Computed values

At the MACE-MPA-0 (machine-learned potential) level, SrCaRuO4 [I4mm, #107] shows a cell volume per atom of 13 A^3/atom.
According to MACE-MPA-0 (machine-learned potential), Mo3Fe3N [Fd-3m, #227] (uniaxial strain ∥ [110]: -3%) (remark: not the ground state) has a cell volume per atom of 12 A^3/atom.
According to PBE, LiNbS3 [R3c, #161] (-3% (0001) biaxial strain) has a cell volume per atom of 19 A^3/atom.
According to PBEsol, Ge2Sb2SeSTe3 [Cm, #8] (pressure: 8 GPa) has a cell volume per atom of 24 A^3/atom.
According to PBE, Cr2NBr [P3m1, #156] (remark: doubtful) has a cell volume per atom of 14 A^3/atom.
At the PET-OMat-S+D3(BJ) (machine-learned potential) level, InGaPAs [P3m1, #156] (+0.5% (11-20) biaxial strain) shows a cell volume per atom of 24 A^3/atom.
According to r²SCAN+rVV10, titania (TiO2) [P42/nmc, #137] has a cell volume per atom of 10 A^3/atom. When TiO2 (P42/mnm) is measured, the volume is 10.39 Å³/atom (300 K, diffraction).
According to r2SCAN, Ta3Mo3C2N [P3, #143] has a cell volume per atom of 13 A^3/atom.
At the PBEsol level, Al3Ta3N8 [Pm, #6] (-0.75% (001) biaxial strain) shows a cell volume per atom of 13 A^3/atom.
According to PBEsol, InAlGa2S6 [Cm, #8] (uniaxial strain ∥ [010]: -1.5%) has a cell volume per atom of 20 A^3/atom.
At the PBEsol level, wurtz-stannite Li2CdGeS4 shows a cell volume per atom of 21 A^3/atom. Measurements on it find a volume of 21.10 Å³/atom (296 K, diffraction).
At the r2SCAN level, Re3B [Cmcm, #63] (-1% (001) biaxial strain) shows a cell volume per atom of 12 A^3/atom. In experiments on unstrained Re3B (Cmcm), the volume is 12.21 Å³/atom (diffraction).
At the PBEsol level, Sn2GeSi7 [R3m, #160] (-3% (0001) biaxial strain) shows a cell volume per atom of 22 A^3/atom.
At the LDA level, half-Heusler ZrCoBi (uniaxial strain ∥ [110]: -1.5%) shows a cell volume per atom of 19 A^3/atom.
According to PBE, L12 TiCo3 [Pm-3m, #221] has a cell volume per atom of 12 A^3/atom. In the lab, it shows a volume of 11.38 Å³/atom (diffraction).
According to r2SCAN, Cd4Te3S [Cm] has a cell volume per atom of 33 A^3/atom.
According to PBE+D3(BJ), 1T-tin(IV) sulfide (-3.6% (0001) biaxial strain) has a cell volume per atom of 22 A^3/atom.
According to PBE, Y6FeCo3Ni14 [R3m, #160] has a cell volume per atom of 14 A^3/atom.
At the PBE+D3(BJ) level, TaNBr [P3m1, #156] shows a cell volume per atom of 17 A^3/atom.
According to PBEsol, A15 Nb3Ge [Pm-3n] has a cell volume per atom of 17 A^3/atom. When it is measured, the volume is 17.25 Å³/atom (diffraction).
At the PBEsol level, tetragonal PbTiO3 [P4mm] (remark: doubtful: it relaxed to a cell whose proportions differ from the given one's by over 8%) shows a cell volume per atom of 13 A^3/atom. Experiment gives it a volume of 12.68 Å³/atom (298 K, diffraction).
According to PBEsol, PbSi2CGe2 [P3m1, #156] has a cell volume per atom of 18 A^3/atom.
At the PBE level, Hf3ZrO8 [Amm2, #38] (-0.75% (001) biaxial strain) shows a cell volume per atom of 11 A^3/atom.
According to PET-MAD-S 1.6 (machine-learned potential), B11 TiCu (pressure: 4 GPa) has a cell volume per atom of 14 A^3/atom. Measurements on TiCu (P4/nmm) at ambient pressure find a volume of 14.22 Å³/atom (diffraction).
At the rigid-ion Morse (force field) level, Mg4Zn3O7 [C2/m, #12] (ordered C2/m structure with 48% unlike-atom pairs) shows a cell volume per atom of 9 A^3/atom.
At the PET-OMat-S (machine-learned potential) level, silver antimony disulfide (AgSbS2) [R3m, #160] shows a cell volume per atom of 24 A^3/atom. Experiment gives AgSbS2 (C2/c) a volume of 23.17 Å³/atom (diffraction).
At the PBE level, W3Al5 [P4/mmm, #123] shows a cell volume per atom of 15 A^3/atom.
At the PET-OMat-S (machine-learned potential) level, Pt2Ni2SiGe3 [Pm, #6] (-1.5% (001) biaxial strain) shows a cell volume per atom of 15 A^3/atom.
At the PBEsol level, Ba3Ga3Si2NbO14 [P321] shows a cell volume per atom of 14 A^3/atom.
At the PET-OMat-S (machine-learned potential) level, cubic perovskite lanthanum aluminum oxide (+1.5% (110) biaxial strain) shows a cell volume per atom of 11 A^3/atom. Experiment gives unstrained LaAlO3 (Pm-3m) a volume of 11.11 Å³/atom (diffraction).
According to r2SCAN, BaCaTi2O6 [Pmm2, #25] has a cell volume per atom of 12 A^3/atom.
According to PET-OMat-S (machine-learned potential), Na2LiAg2F5 [Imm2, #44] (pressure: 3 GPa) has a cell volume per atom of 13 A^3/atom.